First-principles data

compound	space group	system	functional	remark	result	measured
wurtzite indium monoantimonide	-	-	PBEsol	-	average volume per atom 34.7 Å3/atom	InSb (F-43m): volume 33.98 Å³/atom (diffraction)
CdZn3SeTe3	Amm2, #38	-	LDA	-	ΔHf -0.45 eV/atom	-
InGaSbAs	P3m1, #156	-	optB88-vdW	-	ΔHf -0.13 eV/atom	-
K2NaOI	P4/mmm, #123	-	HSE12s	-	calculated smallest valence-to-conduction band gap at the same k-point 2.641 eV	-
Lu2Sc4TaO12	P1, #1	-	PBEsol	-	average volume per atom 11.7 Å3/atom	-
Pd2AgAu	P2/m, #10	-	r2SCAN	-	lowest ω_opt(Γ) (< 0 if imaginary) 77.31 cm⁻¹	-
Mg3Sc6HfTi2	Cmmm, #65	-	PBEsol	doubtful: it relaxed to a cell whose proportions differ from the given one's by over 8%	ΔHf 0.00 eV/atom	-
ScZn2SbO6	R3, #146	+2.4% strain applied along the [0001] axis	PBEsol	-	static dielectric constant ε0 20.6	-
NaLaLi2Cl6	R3, #146	-	rev-vdW-DF2	-	average volume per atom 23.4 Å3/atom	-
Al2Ga2SbAs3	Pmm2, #25	(001) biaxial strain, ε = -0.75%	r2SCAN-L	-	E(ε) − E(0) 0.347 meV atom⁻¹; half-trace of the in-plane stress tensor (compression negative) -0.800 GPa	-
CuAgCdGeS2Te2	C2, #5	-	PBEsol	-	ΔHf -0.22 eV/atom	-
Nb2O5 (diniobium pentoxide)	Ama2, #40	-	HSE06	-	calculated energy band gap 4.42 eV	Nb2O5 (phase not stated): band gap 3.4 eV (approximate)